Computed values

PtRhY₂Si₄ in Amm2, No. 38 by r²SCAN → elastic constant C44 63.2 GPa, elastic constant C55 59.0 GPa, elastic constant C66 46.7 GPa
Al(OH)₂I·2H₂O in C2/c, No. 15 by r²SCAN+rVV10 → elastic constant C46 -2.2 GPa
SnY₆As₂Se₃ in C2/m, No. 12 by r²SCAN+rVV10 → elastic constant C44 78.0 GPa, elastic constant C55 41.7 GPa, elastic constant C66 38.5 GPa, elastic constant C15 19.3 GPa, elastic constant C25 -9.0 GPa, elastic constant C35 -7.3 GPa
lanthanum borogermanate in P3₁, No. 144 by r²SCAN → elastic constant C15 -0.6 GPa
Ru₃FeO₆ in Cmmm, No. 65 by r²SCAN+U → elastic constant C11 287 GPa, elastic constant C12 170 GPa, elastic constant C13 141 GPa, elastic constant C22 402 GPa, elastic constant C23 209 GPa, elastic constant C33 234 GPa
TiLiKO₃ in Cmcm, No. 63 by r²SCAN → elastic constant C11 182 GPa, elastic constant C12 29.1 GPa, elastic constant C13 10.8 GPa, elastic constant C22 116 GPa, elastic constant C23 39.2 GPa, elastic constant C33 266 GPa
Pd2RhTe4 in C2/m by r²SCAN → elastic constant C46 -3.3 GPa
Ni₃Ba₂F₁₀ in C2/m, No. 12 by r²SCAN+U → elastic constant C46 2.9 GPa
RhCoY₂B₂N₂ in P4̄m2, No. 115 by r²SCAN → elastic constant C11 308 GPa, elastic constant C12 147 GPa, elastic constant C13 143 GPa, elastic constant C33 375 GPa, elastic constant C44 110 GPa, elastic constant C66 141 GPa
vanadium(III) sulfide in P2₁/c, No. 14 by r²SCAN → elastic constant C46 9.0 GPa
gray arsenic by r²SCAN+rVV10 → elastic constant C11 139 GPa, elastic constant C12 48.2 GPa, elastic constant C13 31.6 GPa, elastic constant C33 28.1 GPa, elastic constant C44 39.1 GPa, elastic constant C14 -24.7 GPa [observed: C11 = 123.6 GPa (295 K, quoted from Pace et al.), C12 = 30.3 GPa (single crystal, ultrasonic pulse echo), C13 = 62.3 GPa (α-As), C33 = 59.1 GPa (α-As), C44 = 22.6 GPa (α-As)]
plutonium monosulfide in R3̄m, No. 166 by r²SCAN → elastic constant C11 143 GPa, elastic constant C12 12.9 GPa, elastic constant C13 65.7 GPa, elastic constant C33 129 GPa, elastic constant C44 88.9 GPa, elastic constant C14 -37.5 GPa
CoFeB in Pnma, No. 62 by r²SCAN → elastic constant C44 174 GPa, elastic constant C55 152 GPa, elastic constant C66 173 GPa
V3WTe7Se in R3m by r²SCAN+rVV10 → elastic constant C11 110 GPa, elastic constant C12 33.6 GPa, elastic constant C13 15.9 GPa, elastic constant C33 38.1 GPa, elastic constant C44 14.1 GPa, elastic constant C14 3.0 GPa
Sn₄Zn₂Ba₃ in C2/m, No. 12 by r²SCAN → elastic constant C46 -3.8 GPa
NiNaIO₆ in P312, No. 149 by r²SCAN → elastic constant C11 235 GPa, elastic constant C12 86.7 GPa, elastic constant C13 24.3 GPa, elastic constant C33 57.4 GPa, elastic constant C44 20.5 GPa, elastic constant C15 -4.5 GPa
Ru₄VNb₅ in C2/m, No. 12 by r²SCAN → elastic constant C44 103 GPa, elastic constant C55 92.3 GPa, elastic constant C66 83.4 GPa, elastic constant C15 -7.8 GPa, elastic constant C25 6.4 GPa, elastic constant C35 3.9 GPa
GaSc₃Te₂ in C2/m, No. 12 by r²SCAN → elastic constant C11 110 GPa, elastic constant C12 35.8 GPa, elastic constant C13 44.6 GPa, elastic constant C22 112 GPa, elastic constant C23 45.2 GPa, elastic constant C33 105 GPa
C₁₈H₂₀MnN₄O₈ in P1̄, No. 2 by r²SCAN+rVV10 → elastic constant C11 26.5 GPa, elastic constant C12 15.4 GPa, elastic constant C13 24.5 GPa, elastic constant C22 20.7 GPa, elastic constant C23 16.7 GPa, elastic constant C33 86.6 GPa
C₁₄H₁₆ in P1̄, No. 2 by r²SCAN+rVV10 → elastic constant C24 0.3 GPa, elastic constant C25 1.6 GPa, elastic constant C26 -0.6 GPa, elastic constant C34 -2.5 GPa, elastic constant C35 -1.8 GPa, elastic constant C36 0.5 GPa
NiNbHfSi₂ in C2/m, No. 12 by r²SCAN → elastic constant C11 308 GPa, elastic constant C12 150 GPa, elastic constant C13 110 GPa, elastic constant C22 298 GPa, elastic constant C23 130 GPa, elastic constant C33 346 GPa
HgAs2 in C2/m by r²SCAN+rVV10 → elastic constant C44 17.1 GPa, elastic constant C55 30.0 GPa, elastic constant C66 15.4 GPa, elastic constant C15 18.0 GPa, elastic constant C25 -9.0 GPa, elastic constant C35 29.8 GPa
Cr₂Mo₂V₃ in C2/m, No. 12 by r²SCAN → elastic constant C44 73.0 GPa, elastic constant C55 86.2 GPa, elastic constant C66 60.8 GPa, elastic constant C15 -35.3 GPa, elastic constant C25 19.8 GPa, elastic constant C35 30.0 GPa
Au₂BaSiS₄ in I222, No. 23 by r²SCAN+rVV10 → elastic constant C11 95.5 GPa, elastic constant C12 37.0 GPa, elastic constant C13 23.8 GPa, elastic constant C22 40.9 GPa, elastic constant C23 28.0 GPa, elastic constant C33 57.0 GPa
Nb₃K₂Cl₉ in C2/m, No. 12 by r²SCAN+rVV10 → elastic constant C11 32.4 GPa, elastic constant C12 24.5 GPa, elastic constant C13 9.8 GPa, elastic constant C22 28.6 GPa, elastic constant C23 5.6 GPa, elastic constant C33 38.4 GPa
C22H28Cd2Cl2N4O6 in P-1 by r²SCAN+rVV10 → elastic constant C45 1.5 GPa, elastic constant C46 -0.4 GPa, elastic constant C56 1.3 GPa
molybdenum(III) metaphosphate in Cc, No. 9 by r²SCAN+U → elastic constant C44 41.4 GPa, elastic constant C55 38.8 GPa, elastic constant C66 48.7 GPa, elastic constant C15 -17.8 GPa, elastic constant C25 5.8 GPa, elastic constant C35 5.0 GPa
CuPd₃Sr₂Si₂ in P3m1, No. 156 by r²SCAN → elastic constant C11 147 GPa, elastic constant C12 78.6 GPa, elastic constant C13 33.8 GPa, elastic constant C33 105 GPa, elastic constant C44 18.0 GPa, elastic constant C14 -1.4 GPa
AsO2 in Pnma by r²SCAN+rVV10 → elastic constant C11 44.8 GPa, elastic constant C12 23.9 GPa, elastic constant C13 21.0 GPa, elastic constant C22 187 GPa, elastic constant C23 41.8 GPa, elastic constant C33 65.4 GPa
Au₂PdSc₃ in P4/mmm, No. 123 by r²SCAN → elastic constant C11 155 GPa, elastic constant C12 102 GPa, elastic constant C13 97.2 GPa, elastic constant C33 163 GPa, elastic constant C44 44.8 GPa, elastic constant C66 46.5 GPa
Sc₃YS₆ in P2₁/m, No. 11 by r²SCAN → elastic constant C46 -1.6 GPa
Ga₄CuPtY₂ in Amm2, No. 38 by r²SCAN → elastic constant C11 172 GPa, elastic constant C12 96.4 GPa, elastic constant C13 44.4 GPa, elastic constant C22 197 GPa, elastic constant C23 64.7 GPa, elastic constant C33 195 GPa